| Crystal | Symmetry | Case | Theory | Remark | Result | experiment |
|---|---|---|---|---|---|---|
| Fe<sub>6</sub>GaBi | P-6m2 | no spin | PBE | - | unit-cell edge length a 5.316 Å; lattice parameter c 4.103 Å; ρ<sub>calc</sub> 10.15 g/cm^3; average nearest-neighbor distance 2.467 Å | - |
| TaCo<sub>3</sub> | R-3m | +1.2% biaxial strain in the (0001) plane | PET-OMAD-S (machine-learned potential) | - | E<sub>strain</sub> 4.709 meV per atom; half-trace of the in-plane stress tensor (compression negative) 5.295 GPa | - |
| GeSi<sub>2</sub>N<sub>4</sub> | Imma | +1.6% biaxial strain in the (001) plane | GFN1-xTB (tight binding) | - | volume 9.6 Å³ per atom | - |
| NiCoN<sub>2</sub>Cl<sub>2</sub> | Amm2 | - | r2SCAN | not the ground state | magnetization M 0.22 Bohr magnetons per atom | - |
| NbRuNiSi2 | I-4m2 | - | PBE | - | ρ<sub>0</sub> × λ (∥ c) 8.029 10⁻¹⁶ Ω m² | - |
| W<sub>3</sub>S<sub>5</sub>Se | Cm | +2% biaxial strain in the (001) plane | PBE+D3(BJ) | - | d<sub>max</sub> from S to its first coordination shell 2.425 Å; ε<sub>zz</sub> (z normal to the (001) plane) -1.025 % | - |
| hexagonal rubidium antimonide | P6<sub>3</sub>/mmc | - | PBE | - | volume 50.7 Å³ per atom | - |
| ordered BaZr<sub>0.5</sub>Hf<sub>0.5</sub>O<sub>3</sub> | P4/mmm | on the lattice of Pb2ZrHfO6 | HSEsol | - | computed bandgap energy 4.78 eV | - |
| ordered Cd<sub>0.5</sub>Mg<sub>0.5</sub>S<sub>0.5</sub>Se<sub>0.5</sub> | Pmm2 | - | PBE0@PBE | - | computed lowest direct bandgap 3.141 eV | - |
| molybdenum diselenide | - | free-standing 2D crystal | WC | - | computed lowest direct bandgap 1.452 eV | - |
| NiSi3P4 | I-42m | - | PBEsol | - | volume 17.2 Å³ per atom | volume 17.22 Å³/atom (diffraction) |
| BFN | P4/mmm | -1.6% biaxial strain in the (110) plane | PBE | - | magnetization M 0.44 Bohr magnetons per atom | - |